Simulation summary

At the rev-vdW-DF2 level, Al<sub>8</sub>AuPt<sub>3</sub> [No. 221] (remark: without LO-TO splitting) shows a maximum zone-center phonon frequency (no LO-TO splitting) of 323 cm-1.
According to rVV10, Ag2TeF6 [R-3] has a modulus of rigidity (Hill average) of 7.54 GPa, a VRH Young's modulus of 20.89 GPa, a single-crystal elastic constant C11 of 71.40 GPa, a single-crystal elastic constant C12 of 48.43 GPa and a single-crystal elastic constant C13 of 21.63 GPa.
At the PBEsol level, MgAgCsTe<sub>2</sub> [No. 119] (+1.5% [100] uniaxial strain) shows a lowest optical phonon frequency at Γ (imaginary shown as negative) of 43.66 cm-1, a mean electronic dielectric constant ε<sub>∞</sub> of 6.333 and an isotropically averaged refractive index n(λ → ∞) of 2.517.
At the OFR2 level, Zn<sub>3</sub>AuNi<sub>2</sub> [No. 123] shows a formation enthalpy of -0.22 eV per atom.
At the r2SCAN+rVV10 level, MoTeS<sub>4</sub> [No. 10] shows a formation enthalpy of -0.36 eV per atom.
According to HSE06, CrB-type NbB (+4.5% (010) biaxial strain) has a lowest optical phonon frequency at Γ (imaginary shown as negative) of 180.7 cm-1.
At the optPBE-vdW level, LiFePb2O6 [R3] shows an electronic density of states near the Fermi level (within about 0.2 eV) of 0.371 states/eV per atom, a spin polarisation in the vicinity of the Fermi level of -67.63 % and a largest atomic spin magnetic moment of 1.486 μB.
In the lab, BiSeI (Pnma) shows a volume of 32.34 Å³/atom (293 K, diffraction). According to HSE06+D3(BJ), BiSeI [No. 12] has an average volume per atom of 31.0 Å3/atom.
At the r2SCAN level, CuZrSc<sub>4</sub> [No. 123] shows an out-of-plane (c-axis) ρλ product of 22.60 10⁻¹⁶ Ω m².
According to PBEsol, InNiRuSc [No. 216] has a room-temperature resistivity of 14.4 μΩ·cm.
When NbGe2 (hexagonal, P6222) is measured, the formation enthalpy is -87.1 kJ/mol (298 K, derived from disproportionation temperature and thermodynamic data). According to SOGGA, NbGe2 [Fddd] has a formation enthalpy of -0.48 eV per atom.
According to GFN1-xTB (tight binding), CdPb<sub>3</sub>Te<sub>4</sub> [No. 123] has a single-crystal elastic constant C44 of 12.57 GPa, a Voigt-Reuss-Hill Poisson ratio ν<sub>VRH</sub> of 0.305, a speed of sound (longitudinal, polycrystalline) of 3.885 km/s, a polycrystalline transverse sound velocity of 2.059 km/s and a θ<sub>D</sub> from elastic constants of 220.8 K.
According to MACE-MPA-0 (machine-learned potential), B2 GaCo [No. 221] (+1% (111) biaxial strain) has an energy difference ΔE with respect to the unstrained lattice of 2.546 meV/atom and an average in-plane stress (tensile positive) of 3.344 GPa.
At the MACE-MPA-0 (machine-learned potential) level, ordered Ge<sub>0.25</sub>Si<sub>0.75</sub> [No. 122] (-1.5% [100] uniaxial strain) shows a lowest optical phonon frequency at Γ (imaginary shown as negative) of 123.7 cm-1.
At the LDA level, ordered Ga<sub>0.75</sub>Al<sub>0.25</sub>P<sub>0.75</sub>As<sub>0.25</sub> [No. 38] shows a formation enthalpy of -0.42 eV per atom.
At the HSE06 level, V<sub>2</sub>NbTa<sub>2</sub>N<sub>5</sub> [No. 156] shows an electronic density of states near the Fermi level (within about 0.2 eV) of 0.031 states/eV per atom.
At the PET-OMat-S (machine-learned potential) level, FePtNi [I4mm] (+2.4% biaxial strain in the (110) plane) (remark: without LO-TO splitting) shows a maximum zone-center phonon frequency (no LO-TO splitting) of 254 cm-1.
At the LDA level, HgCdZnSe<sub>2</sub>Te [No. 8] shows a calculated bandgap energy of 0.00 eV.
At the HSE06 level, NiB [No. 11] shows an electronic density of states near the Fermi level (within about 0.4 eV) of 0.200 states/eV per atom and a highest phonon frequency at q = 0 for the cell used in the calculation of 805.9 cm-1.
According to PBEsol, PbZn2CdSe2Te2 [Cm] (remark: without LO-TO splitting) has a maximum zone-center phonon frequency (no LO-TO splitting) of 227 cm-1.
According to PET-OMat-S (machine-learned potential), ordered InAs<sub>0.4</sub>Sb<sub>0.6</sub> [No. 44] (remark: without LO-TO splitting) has a maximum zone-center phonon frequency (no LO-TO splitting) of 198 cm-1.
Experimentally, unstrained MoB (I41/amd) has a volume of 10.23 Å³/atom (diffraction). According to PBEsol, CrB-type MoB (-0.5% (010) biaxial strain) has an average volume per atom of 10.1 Å3/atom.
At the r2SCAN level, Al<sub>3</sub>Cu<sub>2</sub>Y [No. 191] shows an average volume per atom of 16.4 Å3/atom.
According to PBEsol, Al<sub>2</sub>PdPt<sub>3</sub>Y<sub>2</sub> [No. 156] has a lowest optical phonon frequency at Γ (imaginary shown as negative) of 67.46 cm-1, an e-ph resistivity at 300 K (I ∥ ab) of 15.72 μΩ·cm, a c-axis resistivity due to electron-phonon scattering at 300 K of 28.01 μΩ·cm, a λ of 0.326 and an electronic MFP λ<sub>e</sub> (T = 300 K) of 8.550 nm.
At the PET-MAD-S 1.6 (machine-learned potential) level, Ti<sub>2</sub>NbHfN<sub>2</sub> [No. 6] shows an incompressibility of 186 GPa.
At the HSE06 level, ordered Mg<sub>0.25</sub>Hg<sub>0.75</sub>S [No. 12] shows a density of 7.194 g/cm^3, a mean nearest-neighbour distance of 2.479 angstrom, a unit cell dimension a of 13.31 angstrom, a lattice constant b of 3.910 angstrom, a cell parameter along the c axis of 6.779 angstrom and a lattice angle β of the conventional cell of 99.36 °.
At the PET-MAD-S 1.6 (machine-learned potential) level, ordered K<sub>0.5</sub>Na<sub>0.5</sub>CdBi [No. 99] shows a single-crystal elastic constant C44 of 8.66 GPa, a Voigt-Reuss-Hill Poisson ratio ν<sub>VRH</sub> of 0.290, a speed of sound (longitudinal, polycrystalline) of 2.407 km/s, a polycrystalline transverse sound velocity of 1.308 km/s and a θ<sub>D</sub> from elastic constants of 137.7 K.
At the r2SCAN+rVV10 level, CsHg2InSe4 [I222] shows a formation enthalpy of -0.69 eV per atom.
When AlAgO2 (R-3m) is measured, the optical gap is 3.6 eV (powder, diffuse reflectance). According to optB88-vdW, delafossite AlAgO<sub>2</sub> [No. 166] has a calculated bandgap energy of 1.58 eV.
At the HSE06 level, Al<sub>6</sub>AgCuTi<sub>4</sub> [No. 12] shows an electronic density of states near the Fermi level (within about 0.4 eV) of 0.338 states/eV per atom, a modulus of rigidity (Hill average) of 79.41 GPa, a VRH Young's modulus of 194.9 GPa, a highest phonon frequency at q = 0 for the cell used in the calculation of 362.1 cm-1, a Voigt-Reuss-Hill Poisson ratio ν<sub>VRH</sub> of 0.227 and a speed of sound (longitudinal, polycrystalline) of 6.952 km/s.
According to HSE06, NaHg2GaS4 [I-42m] has a calculated E<sub>g</sub> (direct) of 1.733 eV and a hole conductivity effective mass (directional harmonic mean) of 0.434 m₀.
According to revM11, ordered CdBeS<sub>0.5</sub>Te<sub>1.5</sub> [No. 156] has a calculated E<sub>g</sub> (direct) of 5.578 eV.